DFT results

Crystal & Space group & Case & Functional & Remark & Result & experiment \\
\hline
Y$_2$HfO$_5$ & C2/c, No. 15 & $\mathrm{V_{O}}$ (q = 0) defect (site 3 of 3), supercell size: 32 atoms & HSE06 & - & calculated widest gap near the Fermi level 3.571 eV; calculated gap between filled and empty levels 2.089 eV & - \\
WMoS$_2$Te$_2$ & R3m, No. 160 & $\mathrm{Br_{S}}$ defect (next to 3 Mo), on 1 of 8 sublattice sites & HSE06 & - & calculated widest gap near the Fermi level 0.471 eV; calculated gap between filled and empty levels 0.000 eV & - \\
BeLa$_3$CrS$_7$ & P6$_3$, No. 173 & - & r²SCAN+rVV10 & not the ground state & calculated widest gap near the Fermi level 1.348 eV; calculated gap between filled and empty levels 1.348 eV & - \\
gamma-nickel orthosilicate & - & - & HSE06 & - & calculated widest gap near the Fermi level 4.656 eV; calculated gap between filled and empty levels 4.656 eV; largest spin moment on one atom 1.741 μB & Ni2SiO4 (Pnma): ordered moment = 2.03 μB (for Ni, 2 K, neutron powder diffraction) \\
MgCdZn2O4 & Pmm2 & neutral Zn vacancy, 32-atom cell & HSE06 & - & calculated widest gap near the Fermi level 1.789 eV; calculated gap between filled and empty levels 0.270 eV; net spin moment of the cell 2 μB; largest spin moment on one atom 0.549 μB & - \\
HgZn$_2$SeTe$_2$ & Cm, No. 8 & $\mathrm{I_{Te}}$ defect (site 3 of 4), I doping level: 25% & HSE06 & - & calculated widest gap near the Fermi level 0.299 eV; calculated gap between filled and empty levels 0.000 eV & - \\
KNa$_2$SbCl$_6$ & R3, No. 146 & $\mathrm{Cd_{Na}}$ defect (site 1 of 2), on 1 of 8 sublattice sites & HSE06 & - & calculated widest gap near the Fermi level 3.603 eV; calculated gap between filled and empty levels 0.000 eV; net spin moment of the cell 1 μB; largest spin moment on one atom 0.131 μB & - \\
Pb$_4$Sn$_2$Se$_3$Te$_3$ & P1, No. 1 & $\mathrm{Te_{Se}}$ (q = 0) defect (site 2 of 3), supercell size: 24 atoms & mTASK & - & calculated widest gap near the Fermi level 0.737 eV; calculated gap between filled and empty levels 0.737 eV & - \\
Cu$_2$HgSiS$_2$Se$_2$ & Fmm2, No. 42 & - & DD-r²SCANH & - & calculated widest gap near the Fermi level 1.198 eV; calculated gap between filled and empty levels 1.198 eV & - \\
YIrZn$_4$ & F$\bar{4}$3m, No. 216 & - & B3PW91 & - & calculated widest gap near the Fermi level 1.433 eV; calculated gap between filled and empty levels 1.433 eV & - \\
ZrS & I41md & Hf substituting for Zr, 1 in 18 & GW (G0W0 from HSE06) & - & calculated widest gap near the Fermi level 0.345 eV; calculated gap between filled and empty levels 0.345 eV & undoped ZrS (NaCl type, Fm-3m): band gap = 0 eV (a metal, no gap) \\
brownmillerite barium indate & - & $\mathrm{S_{O}}$ defect (site 2 of 3), on 1 of 20 sublattice sites & LDA & - & calculated widest gap near the Fermi level 0.837 eV; calculated gap between filled and empty levels 0.837 eV & Ba2In2O5 (Ima2): optical gap = 2.94 eV (at an unstated temperature, by diffuse reflectance spectroscopy, on a polycrystal) \\
KInO2 & R-3m & Al substituting for In, 1 in 7 & DD-RSH-CAM & - & calculated widest gap near the Fermi level 5.370 eV; calculated gap between filled and empty levels 5.370 eV & - \\
Cs$_4$HClBr$_2$ & P2/m, No. 10 & - & HSE06 & - & calculated widest gap near the Fermi level 4.191 eV; calculated gap between filled and empty levels 4.191 eV & - \\
sodium hexafluoroscandate & P2$_1$/c, No. 14 & $\mathrm{Cl_{F}}$ defect (site 1 of 3), on 1 of 24 sublattice sites & HSE06 & - & calculated widest gap near the Fermi level 7.703 eV; calculated gap between filled and empty levels 7.703 eV & - \\
cubic boron nitride & - & $\mathrm{Cl_{N}}$ defect, on 1 of 16 sublattice sites & PBEsol+D3 & - & calculated widest gap near the Fermi level 2.519 eV; calculated gap between filled and empty levels 0.000 eV & undoped BN (zincblende, F-43m): band gap = 6.4 eV (300 K, indirect) \\
barium manganese fluoride & Cmc2$_1$, No. 36 & $\mathrm{Fe_{Mn}}$ defect, on 1 of 4 sublattice sites & PBEsol & not the ground state; doubtful & calculated widest gap near the Fermi level 0.835 eV & - \\
Zr$_6$Si$_2$O$_{15}$F & P1, No. 1 & middle dopant–dopant configuration & r²SCAN+D3(BJ)-ATM & - & calculated widest gap near the Fermi level 3.862 eV; calculated gap between filled and empty levels 0.235 eV & - \\
Rb2HgSnTe4 & I-42m & - & HSE06 & - & calculated widest gap near the Fermi level 1.439 eV; calculated gap between filled and empty levels 1.439 eV & - \\
gallium(II) sulfide & R$\bar{3}$m, No. 166 & $\mathrm{Cu_{Ga}}$ defect, on 1 of 14 sublattice sites & rVV10 & - & calculated widest gap near the Fermi level 0.638 eV; calculated gap between filled and empty levels 0.195 eV & GaS (3-layer polytype, R-3m): band gap = 2.55 eV (film, room-temperature photoluminescence) \\
gallium diiodide & C2, No. 5 & $\mathrm{Br_{I}}$ defect (site 2 of 2), on 1 of 16 sublattice sites & vdW-DF-C09 & - & calculated widest gap near the Fermi level 2.002 eV; calculated gap between filled and empty levels 2.002 eV & - \\
Pt$_2$SSe$_3$ & - & $\mathrm{S_{Se}}$ (q = 0) defect (site 6 of 6) in a sheet, supercell size: 36 atoms & PBEsol & - & calculated widest gap near the Fermi level 1.427 eV; calculated gap between filled and empty levels 1.427 eV & - \\
bismuth phosphate & Cmcm, No. 63 & $\mathrm{Se_{O}}$ defect (site 2 of 2), Se doping level: 3.12% & r2SCAN & - & calculated widest gap near the Fermi level 3.788 eV; calculated gap between filled and empty levels 3.788 eV & undoped BiPO4 (P21/c): band gap = 3.92 eV (powder, diffuse reflectance) \\
Ga$_4$N$_3$P & I$\bar{4}$2m, No. 121 & - & HSE06 & - & calculated widest gap near the Fermi level 1.768 eV; calculated gap between filled and empty levels 1.768 eV & - \\
AgTlSn$_2$Cl$_6$ & P1, No. 1 & $\mathrm{V_{Sn}}$ (q = 0) defect (6-fold site), supercell size: 30 atoms & HSE06 & - & calculated widest gap near the Fermi level 2.289 eV; calculated gap between filled and empty levels 2.289 eV & - \\
tetradymite-type Bi$_2$Te$_2$Se & - & $\mathrm{Na_{Bi}}$ defect, on 1 of 14 sublattice sites & r²SCAN+rVV10 & - & calculated widest gap near the Fermi level 0.679 eV; calculated gap between filled and empty levels 0.000 eV & Bi2Te2Se (R-3m): band gap = 0.3 eV (n-type) \\
Ga$_8$P$_6$AsSb & Amm2, No. 38 & - & r²SCAN+D3(BJ) & - & calculated widest gap near the Fermi level 1.125 eV; calculated gap between filled and empty levels 1.125 eV & - \\
yttrium scandate & Pnma, No. 62 & $\mathrm{Sr_{Sc}}$ defect, on 1 of 8 sublattice sites & DD-RSH-CAM & - & calculated widest gap near the Fermi level 3.833 eV; calculated gap between filled and empty levels 3.594 eV; net spin moment of the cell 1 μB; largest spin moment on one atom 0.774 μB & YScO3 (amorphous): band gap = 6.0 eV (film) \\
La$_2$NiPtO$_6$ & C2/m, No. 12 & $\mathrm{Bi_{Ni}}$ defect, on 1 of 4 sublattice sites & DD-RSH-CAM & not the ground state & calculated widest gap near the Fermi level 1.752 eV; calculated gap between filled and empty levels 0.515 eV; net spin moment of the cell 5 μB; largest spin moment on one atom 1.824 μB & - \\
ThRhSb & F-43m & Se substituting for Sb, 1 in 8 & HSE06 & - & calculated widest gap near the Fermi level 0.800 eV; calculated gap between filled and empty levels 0.000 eV & - \\
Al$_5$N$_3$O$_3$ & Pmm2, No. 25 & $\mathrm{S_{O}}$ defect (2-fold site), on 1 of 12 sublattice sites & DD-r²SCANH & - & calculated widest gap near the Fermi level 5.284 eV; calculated gap between filled and empty levels 5.284 eV & - \\
calcium tungstate & I4$_1$/amd, No. 141 & $\mathrm{Ta_{W}}$ defect, on 1 of 6 sublattice sites & optB88-vdW & - & calculated widest gap near the Fermi level 4.370 eV; calculated gap between filled and empty levels 0.091 eV & - \\